Simulation summary

MACE-MPA-0 (machine-learned potential) predicts that ScAlN2 (R-3m) has a volume per atom of 10 Å³ per atom.

DFT (r2SCAN) predicts that SnO2 (P6222) has a volume per atom of 23 Å³ per atom. Experimentally, SnO2 (P42/mnm) has a volume of 11.91 Å³/atom (diffraction).

optB88-vdW gives In3GaTe2S2 (P3m1, #156) a volume per atom of 31 Å³ per atom.

PET-OMAD-S+D3(BJ) (machine-learned potential) gives SbNbO4 (P21/c, #14) (initial symmetry P21/c) a volume per atom of 13 Å³ per atom. Measurements on SbNbO4 (Pna21) find a volume of 13.47 Å³/atom (diffraction).

DFT-PBE gives L12 NbCo3 (Pm-3m, #221) a volume per atom of 12 Å³ per atom.

PET-MAD-S 1.6 (machine-learned potential) predicts that W2MoV3Si3 (I4mm, #107) has a volume per atom of 14 Å³ per atom.

DFT-PBE gives lutetium monosulfide (LuS) (F-43m, #216) a volume per atom of 26 Å³ per atom. In experiments on LuS (Fm-3m), the volume is 18.82 Å³/atom (diffraction).

PET-MAD-S 1.6 (machine-learned potential) gives B2 nickel monoaluminide (Pm-3m, #221) (under an applied pressure of 4 GPa) a volume per atom of 11 Å³ per atom. In experiments on NiAl (Pm-3m) at ambient pressure, the volume is 11.96 Å³/atom (diffraction).

DFT-PBEsol gives CdMnSeTe (R3m, #160) (moments aligned ferromagnetically) a volume per atom of 29 Å³ per atom.

DFT (LDA) gives 1T-tantalum diselenide a volume per atom of 20 Å³ per atom. In experiments on TaSe2 (P63/mmc), the volume is 21.58 Å³/atom (diffraction).

DFT-PBEsol predicts that ZrMoN2 (P-6m2, #187) has a volume per atom of 11 Å³ per atom.

DFT (r2SCAN) gives rock-salt zirconium carbide a volume per atom of 13 Å³ per atom. Experimentally, it has a volume of 12.98 Å³/atom (298 K, diffraction).

EAM (force field) gives bcc gold a volume per atom of 17 Å³ per atom. Experiment gives Au (Fm-3m) a volume of 16.88 Å³/atom (293 K, diffraction).

DFT-PBE gives AgGaSeTe (Fmmm, #69) a volume per atom of 25 Å³ per atom.

DFT (LDA) gives SiTi (Fm-3m, #225) (under biaxial strain of -1.5% in the (001) plane) a volume per atom of 15 Å³ per atom.

LDA+U predicts that YNbC2 (R-3m, #166) has a volume per atom of 13 Å³ per atom.

DFT (r2SCAN) predicts that Hf5CuSn3 (P63/mcm, #193) has a volume per atom of 20 Å³ per atom.

GFN1-xTB (tight binding) gives InGa4AlN6 (Cm, #8) (under uniaxial strain of +2% in the [100] direction) a volume per atom of 14 Å³ per atom.

PET-OMat-S (machine-learned potential) predicts that SnPb2Ge3 (I-4m2, #119) has a volume per atom of 32 Å³ per atom.

PBE+D3 predicts that rock-salt indium arsenide (Fm-3m, #225) has a volume per atom of 23 Å³ per atom. Experimentally, InAs (F-43m) has a volume of 27.79 Å³/atom (diffraction).

SevenNet-l3i5 (machine-learned potential) predicts that wurtzite silicon carbide (under uniaxial strain of -1.5% in the [11-20] direction) has a volume per atom of 10 Å³ per atom. Experimentally, unstrained SiC (P63mc) has a volume of 10.34 Å³/atom (diffraction).

DFT-PBE gives TiTaAl2 (P3m1, #156) a volume per atom of 17 Å³ per atom.

PET-OMAD-S (machine-learned potential) gives brannerite-type zinc metavanadate a volume per atom of 11 Å³ per atom. Experimentally, ZnV2O6 (C2) has a volume of 11.07 Å³/atom (diffraction).

MACE-MPA-0 (machine-learned potential) predicts that Ga3AlN3As (Amm2) has a volume per atom of 14 Å³ per atom.